Formula, Symmetry, System, experiment, Theory, Remark, Formation energy from the elements [eV atom⁻¹]
rhombohedral SbI3, -, "isolated sheet, 1 monolayer", -, r²SCAN+D3(BJ), -, -0.58
WCu2S4, "P-42m, tetragonal", -, -, r²SCAN+D3(BJ), -, -0.57
rock salt MgSe, -, -, "formation enthalpy -272 kJ/mol (NaCl type (B1), 298 K)", DFT (PBEsol), -, -1.26
V3TaO8, "C2/m, monoclinic", -, -, DFT (PBE), doubtful, -2.49
ZrSSe, "P3m1, trigonal", "isolated sheet, 1 monolayer", -, PET-OMAD-S+D3(BJ) (machine-learned potential), -, -1.34
TiSiO4, "I4_1md, tetragonal", -, -, MACE-MPA-0+D3(BJ) (machine-learned potential), -, -3.00
C54 TiSi2, -, -, formation enthalpy -160 kJ/mol (mass spectrometry), PET-OMat-S (machine-learned potential), -, -0.55
Ga4AlP4As, Cm, -, -, PET-OMat-S+D3(BJ) (machine-learned potential), -, -0.41